DFT results

Task: estimate the r2SCAN+rVV10 result for BiSn2In (space group #139).
Answer: hyperbolic bandwidth 0.00 eV and ⟨ε2^inter⟩ (800–2500 nm) 63

Task: estimate the r2SCAN result for GaZrPt2 (space group #194).
Answer: ωp 4.34 eV, rms band velocity at the Fermi level 4.80 ×10⁵ m/s, interconnect figure of merit ρλ 14.1 ×10⁻¹⁶ Ω m², lowest plasma frequency ωp 3.16 eV, Drude plasma energy (maximum over directions) 4.83 eV and resistivity scaling figure of merit ρλ for the best axis 12.1 ×10⁻¹⁶ Ω m²

Task: estimate the r2SCAN+U result for CrFeRbF6 (space group #5).
Answer: average net Bader charge per Rb atom 0.94 e, average net Bader charge per Fe atom 1.60 e, average net Bader charge per Cr atom 2.05 e and average net Bader charge per F atom -0.76 e

Task: estimate the r2SCAN result for Bi2NdNa3S6 (space group #12).
Answer: n-type DOS effective mass 1.6 mₑ, conduction-band effective DOS at 300 K 5.2e+19 cm^-3, energy offset of the second conduction band from the first 0.66 eV, hole effective mass 0.78 mₑ, effective hole mass for density of states calculations 1.5 mₑ and valence-band effective DOS at 300 K 4.6e+19 cm^-3

Q: What does r2SCAN+rVV10 give for C7H9ClN4O4S (space group P-1)?
A: The me* is 2.40 mₑ.

Q: What does r2SCAN give for Ir2Ru3W3 (space group #47)?
A: The ωp is 5.71 eV, the rms band velocity at the Fermi level is 5.28 ×10⁵ m/s, the interconnect figure of merit ρλ is 8.79 ×10⁻¹⁶ Ω m², the lowest plasma frequency ωp is 4.93 eV, the Drude plasma energy (maximum over directions) is 6.18 eV and the resistivity scaling figure of merit ρλ for the best axis is 7.43 ×10⁻¹⁶ Ω m².

Task: estimate the r2SCAN result for Al2AuMgBa (space group #44).
Answer: density of states at the Fermi level 0.52 per eV per atom

Q: What does r2SCAN shifted to the HSE06 gap give for RaCoCm2S5 (space group #140)?
A: The calculated offset of the absorption onset above the band gap is 0.33 eV, the direct absorption onset at α = 10 μm⁻¹ is 2.51 eV, the direct contribution to the absorption coefficient at 589 nm is 0.022 per μm and the theoretical maximum power conversion efficiency of a 0.5 μm thick solar cell from direct absorption is 14.5 %.

Q: What does r2SCAN+rVV10 give for C12H16Cs2N12O16Zn (space group #12) (remark: elastically unstable)?
A: The second-order elastic constant C11 is 47.3 GPa, the second-order elastic constant C12 is 30.1 GPa, the second-order elastic constant C13 is 24.3 GPa, the second-order elastic constant C22 is 77.1 GPa, the second-order elastic constant C23 is 15.5 GPa and the second-order elastic constant C33 is 29.1 GPa.

Task: estimate the r2SCAN result for Ni8Ge2B3 (space group Pmmn).
Answer: volume 9.8 Å3/atom
In experiments on it, the volume is 10.26 Å³/atom (diffraction).

Q: What does r2SCAN+SOC give for KCaN3H6 (space group #14)?
A: The r2SCAN band gap with spin-orbit coupling is 2.74 eV.

Q: What does r2SCAN give for In2NiMg6 (space group #189)?
A: The bulk modulus is 49 GPa.

Q: What does r2SCAN+rVV10 shifted to the HSE06 gap give for OsAg2BaCl8 (space group #2)?
A: The long-wavelength limit of the optical refractive index n∞ is 2.19, the high-frequency dielectric constant is 4.78, the RI at 589 nm is 2.08, the optical anisotropy Δn in the long-wavelength limit is 0.200, the birefringence at a wavelength of 589 nm is 0.168 and the direct absorption onset at α = 1 μm⁻¹ is 1.57 eV.

Task: estimate the HSE06 result for KCuAlF6 (space group Pnma).
Answer: calculated band-gap energy 4.75 eV

Q: What does r2SCAN+rVV10 give for CdI2Cl8 (space group #15)?
A: The Cd 4d PDOS per atom integrated over occupied states is 10, the band center ε_4d − E_VBM of occupied Cd states is -7.15 eV, the I 5p PDOS per atom integrated over occupied states is 4.0, the Cl 3p PDOS per atom integrated over occupied states is 5.4 and the band center ε_3p − E_VBM of occupied Cl states is -1.98 eV.

Task: estimate the r2SCAN+SOC result for ordered Hf0.5Zr0.5Fe (space group #225).
Answer: magnetocrystalline anisotropy coefficient 2.52 MJ/m³ and magnetic anisotropy energy (MAE) 0.50 meV per magnetic atom

Task: estimate the r2SCAN+rVV10 result for SnLa3S2 (space group #71).
Answer: La 5d PDOS per atom integrated over occupied states 2.0, La 4f PDOS per atom integrated over occupied states 0.2, occupied La 4f band centre relative to EF -2.09 eV, Sn 5s PDOS per atom integrated over occupied states 1.3, occupied Sn 5s band centre relative to EF -6.96 eV and Sn 5p PDOS per atom integrated over occupied states 2.9

Task: estimate the r2SCAN result for Y3MgNi2 (space group P4/mmm).
Answer: bulk resistivity times mean free path along the axis where the product is largest 13.7 ×10⁻¹⁶ Ω m²

Q: What does r2SCAN+U+rVV10 give for NaNi4(CO3)3(OH)3·3H2O (space group #173)?
A: The shortest H–O bond length is 0.97 Å, the shortest C–O bond length is 1.27 Å, the shortest Ni–O bond length is 2.01 Å and the shortest Na–O bond length is 2.30 Å.

Q: What does r2SCAN give for NiSc2Si (space group #38)?
A: The density of states at the Fermi level is 0.52 per eV per atom.

Task: estimate the r2SCAN+U result for SnMn3O6 (space group #7).
Answer: largest magnetic moment from the spin density integrated over an atomic sphere 4.14 μB, average spin splitting in the highest 1 eV of occupied states 0.018 eV and splitting between spin-up and spin-down bands averaged over the bottom 1 eV of empty states 0.017 eV

Q: What does r2SCAN give for In5Th3 (space group #63)?
A: The unscreened Drude ħω_p is 2.49 eV, the minimum unscreened plasma energy over polarizations is 2.28 eV, the lowest plasmon energy is 12.66 eV, the plasmonic figure of merit −ε′/ε″ at 633 nm is 0.01, the αs (opaque sample) is 40 % and the daylight transmittance of a 10 nm film is 19 %.

Q: What does r2SCAN give for PaBe2K3O6 (space group #164)?
A: The E_form is -2.73 eV per atom.

Task: estimate the r2SCAN result for Tl2AuFr (space group #63).
Answer: interband imaginary permittivity ε″ at 3 eV 10 and interband imaginary permittivity ε″ at 5 eV 3.5